| formula | space group | case | method | remark | bulk elastic modulus [GPa] | experiment |
|---|---|---|---|---|---|---|
| HgPb3Se4 | P1 | - | PET-OMAD-S (machine-learned potential) | - | 37 | - |
| IrV2 | I4/mmm | - | r2SCAN | - | 262 | - |
| Ni3Co3FeMn | Cmmm | - | MEAM (force field) | - | 199 | - |
| Mg4ZnSe5 | R3m | - | PBEsol | - | 51 | - |
| PbW3 | Pm-3n | - | r2SCAN | - | 246 | - |
| NiLuC2 | P4/nmm | - | PET-OMat-S (machine-learned potential) | - | 174 | - |
| Cu6Ba3SiGe2 | C2/c | - | PET-OMAD-S (machine-learned potential) | - | 55 | - |
| AuRbCs4O2Se | P4/mmm | - | SevenNet-0 (machine-learned potential) | - | 17 | - |
| InMoW2Se3 | P21/m | - | SevenNet-0 (machine-learned potential) | - | 28 | - |
| Pd8Zr | I4/mmm | - | PET-OMat-S (machine-learned potential) | - | 161 | - |
| In3AuHf4 | I4/mmm | - | PET-OMat-S (machine-learned potential) | - | 105 | - |
| Zr2PdZn | Fm-3m | - | rev-vdW-DF2 | - | 126 | - |
| NaGeBi | P63mc | - | PET-OMat-S (machine-learned potential) | - | 23 | - |
| Sn4Si3 | R3m | - | PET-OMat-S (machine-learned potential) | - | 48 | - |
| Ru5IrTaTi | Pmm2 | - | PBEsol | - | 297 | - |
| RbMg3CdP3 | Pmm2 | - | r2SCAN | - | 33 | - |
| Mn3Sn | Pm-3n | - | PET-OMat-S (machine-learned potential) | not the ground state | 64 | Mn3Sn (hexagonal kagome, antiferromagnetic, P63/mmc): bulk modulus 64.5 GPa (single crystal, 300 K, resonant ultrasound spectroscopy) |
| Al2TeSe | P3m1 | - | BEEF-vdW | - | 18 | - |
| Mo4WNb | Cmmm | - | r2SCAN | - | 265 | - |
| CdCa2O3 | Immm | - | LDA | - | 133 | - |
| Ti3Nb2VGeSi2 | Amm2 | - | PET-MAD-S 1.6 (machine-learned potential) | - | 162 | - |
| Sn2SBr2 | R-3m | - | BEEF-vdW | - | 18 | - |
| HgMgBa2O4 | P2/m | - | PET-OMat-S (machine-learned potential) | - | 44 | - |
| TiV2CN2 | I4/mmm | - | PBEsol | - | 315 | - |
| Fe2LaSi | P63/mmc | - | HSE06 | doubtful: the cell isn't fully relaxed | 75 | - |
| Rh2BaO6 | P-31m | - | SevenNet-0 (machine-learned potential) | - | 83 | - |
| fluorite-type magnesium fluoride | - | - | r2SCAN | - | 123 | MgF2 (rutile, P42/mnm): bulk modulus 97.1 GPa (single crystal, 298 K, isothermal, high-pressure X-ray diffraction) |
| PtMn5 | Cmmm | - | r2SCAN | - | 96 | - |
| PbBaO2 | P4/mmm | on the lattice of BaCaO2 | PBEsol | - | 121 | - |
| Nb3Ta4 | P6/mmm | on the lattice of Ta4V3 | HSE06 | - | 309 | - |
| In4AlP3As2 | Imm2 | - | PBEsol | - | 65 | - |
| LiGe2 | R-3m | - | PET-OMat-S (machine-learned potential) | - | 29 | - |